DFT results

- trigonal Al<sub>2</sub>NP (P3m1, No. 156): PET-OMat-S (machine-learned potential) cell volume per atom 15.2 Å3/atom
- orthorhombic ordered W<sub>0.75</sub>Mo<sub>0.25</sub>S<sub>1.5</sub>Se<sub>0.5</sub> (Imm2, No. 44), biaxially strained by -1% in the (010) plane: PBE+D3(BJ) cell volume per atom 17.7 Å3/atom
- monoclinic La<sub>3</sub>Al<sub>3</sub>N<sub>2</sub>O<sub>6</sub> (Cm, No. 8), under uniaxial strain of -1.2% in the [001] direction: DFT (PBEsol) cell volume per atom 14.8 Å3/atom
- orthorhombic Fe<sub>2</sub>CoPt (Immm, No. 71): PET-OMat-S (machine-learned potential) cell volume per atom 12.8 Å3/atom
- monoclinic WMo<sub>2</sub>N<sub>3</sub> (C2/m, No. 12): LAK cell volume per atom 10.3 Å3/atom
- monoclinic ScInSi<sub>2</sub>O<sub>7</sub> (C2, No. 5), under uniaxial strain of +2% in the [010] direction: MACE-MPA-0 (machine-learned potential) cell volume per atom 12.3 Å3/atom
- monoclinic Co<sub>3</sub>Ni<sub>2</sub>Si<sub>10</sub> (C2/m, No. 12), biaxially strained by -1.2% in the (001) plane: GFN1-xTB (tight binding) cell volume per atom 14.0 Å3/atom
- trigonal AgAlS<sub>2</sub> (P3m1, No. 156), under uniaxial strain of -1% in the [1-100] direction: PET-MAD-S 1.6 (machine-learned potential) cell volume per atom 18.3 Å3/atom; vs experiment: unstrained AgAlS2 (P3m1): volume 18.14 Å³/atom (diffraction)
- TaNb (R-3m): DFT (PBE) cell volume per atom 18.7 Å3/atom
- orthorhombic Hf<sub>2</sub>WRuN<sub>4</sub> (Pmmm, No. 47): SCAN cell volume per atom 10.7 Å3/atom
- tetragonal SrCaTiO<sub>4</sub> (I4mm, No. 107): rigid-ion Morse (force field) cell volume per atom 13.1 Å3/atom
- orthorhombic NaBiS<sub>2</sub> (Fddd, No. 70): MACE-MPA-0 (machine-learned potential) cell volume per atom 24.0 Å3/atom
- MgZn5O6 (P-3m1), -3% uniaxial strain along [11-20]: WC cell volume per atom 9.5 Å3/atom
- monoclinic AgTaO<sub>3</sub> (C2/c, No. 15): DFT (PBE) cell volume per atom 17.3 Å3/atom; vs experiment: AgTaO3 (R3c): volume 12.10 Å³/atom (diffraction)
- Ti4NbN5 (C2/m): r2SCAN meta-GGA cell volume per atom 9.8 Å3/atom
- hexagonal CrAl<sub>5</sub> (P6<sub>3</sub>22, No. 182), biaxially strained by +0.75% in the (0001) plane: DFT (PBE) cell volume per atom 14.9 Å3/atom
- trigonal ordered Hg<sub>0.5</sub>Zn<sub>0.5</sub>S (P3m1, No. 156): PET-OMAD-S+D3(BJ) (machine-learned potential) cell volume per atom 21.4 Å3/atom
- Co3RhAl4 (Im-3m): DFT (PBE) cell volume per atom 12.1 Å3/atom
- WMoS3Se (R3m): rev-vdW-DF2 cell volume per atom 18.5 Å3/atom
- tetragonal Mn<sub>2</sub>OSe (P-4m2, No. 115): DFT (PBEsol) cell volume per atom 15.7 Å3/atom
- high-temperature clinoenstatite (MgSiO<sub>3</sub>), biaxially strained by +0.5% in the (010) plane: DFT (PBE) cell volume per atom 10.5 Å3/atom; vs experiment: unstrained MgSiO3 (Pbca): volume 10.41 Å³/atom (diffraction)
- GaAlBi2 (P-4m2): DFT (PBE) cell volume per atom 33.5 Å3/atom
- cubic ordered BaZr<sub>0.5</sub>Ti<sub>0.5</sub>O<sub>3</sub> (Fm-3m, No. 225): DFT (PBEsol) cell volume per atom 13.5 Å3/atom
- trigonal ordered Ga<sub>0.75</sub>Al<sub>0.25</sub>P (P3m1, No. 156): DFT (PBEsol) cell volume per atom 20.2 Å3/atom
- tetragonal VMoN<sub>2</sub> (P4/mmm, No. 123), 6 GPa: DFT (PBE) cell volume per atom 9.5 Å3/atom
- tetragonal Cs<sub>3</sub>ZnCl<sub>5</sub> (I4/mcm, No. 140), under uniaxial strain of +1% in the [100] direction: SevenNet-l3i5 (machine-learned potential) cell volume per atom 36.6 Å3/atom; vs experiment: unstrained Cs3ZnCl5 (I4/mcm): volume 34.39 Å³/atom (292 K, diffraction)
- RbZn2BO3F2 (R32): SevenNet-0 (machine-learned potential) (remark: doubtful: it relaxed to a cell whose proportions differ from the given one's by over 8%) cell volume per atom 18.1 Å3/atom
- beta-K2SO4-type Ba<sub>2</sub>SiO<sub>4</sub>, 3 GPa: rigid-ion Morse (force field) cell volume per atom 15.8 Å3/atom; vs experiment: Ba2SiO4 (Pnma) at ambient pressure: volume 15.84 Å³/atom (diffraction)
- trigonal ZrTe<sub>2</sub> (P-3m1, No. 164): PBE+D3(BJ) cell volume per atom 28.4 Å3/atom
- NaCl-type MgSe, under uniaxial strain of +0.75% in the [110] direction: r2SCAN meta-GGA cell volume per atom 20.6 Å3/atom
- hexagonal ThSi (P6<sub>3</sub>/mmc, No. 194), initial structure: NiAs type: r2SCAN meta-GGA cell volume per atom 28.5 Å3/atom; vs experiment: ThSi (Pnma): volume 24.08 Å³/atom (diffraction)
- monoclinic ordered Ge<sub>0.25</sub>Si<sub>0.75</sub>O<sub>2</sub> (C2, No. 5): LDA+U cell volume per atom 12.3 Å3/atom